First-principles data

| compound | space group | system | method | remark | highest zone-center phonon frequency [cm-1] | experimental value |
|---|---|---|---|---|---|---|
| CuPt-type In<sub>0.5</sub>Ga<sub>0.5</sub>P | - | - | GFN1-xTB (tight binding) | without LO-TO splitting | 344 | In0.5Ga0.5P (alloy, F-43m): highest zone-centre phonon = 372 cm⁻¹ (infrared transmission) |
| ordered Hg<sub>0.5</sub>Cd<sub>0.5</sub>Se | P3m1, trigonal | pressurized to 1 GPa | SevenNet-l3i5 (machine-learned potential) | without LO-TO splitting | 174 | - |
| rock-salt hafnium carbide | Fm-3m, cubic | - | r²SCAN | without LO-TO splitting | 420 | - |
| ordered Sn<sub>0.25</sub>Si<sub>0.75</sub>C | Amm2, orthorhombic | - | GFN1-xTB (tight binding) | without LO-TO splitting | 812 | - |
| molybdenum disulfide | - | 2D sheet, uniaxial ε = +0.75% along the shortest lattice translation | PW91 | without LO-TO splitting | 455 | - |
| Mg2ZnO3 | P-3m1 | -0.8% uniaxial strain along [0001] | r²SCAN+D4 | without LO-TO splitting | 643 | - |
| titanium vanadium carbide (Ti<sub>4</sub>VC<sub>5</sub>) | R-3m, rhombohedral | - | PET-OMat-S (machine-learned potential) | without LO-TO splitting | 693 | - |
| TiPtSi | F-43m | +1% uniaxial strain along [001], other dimensions held | PBE | without LO-TO splitting | 279 | - |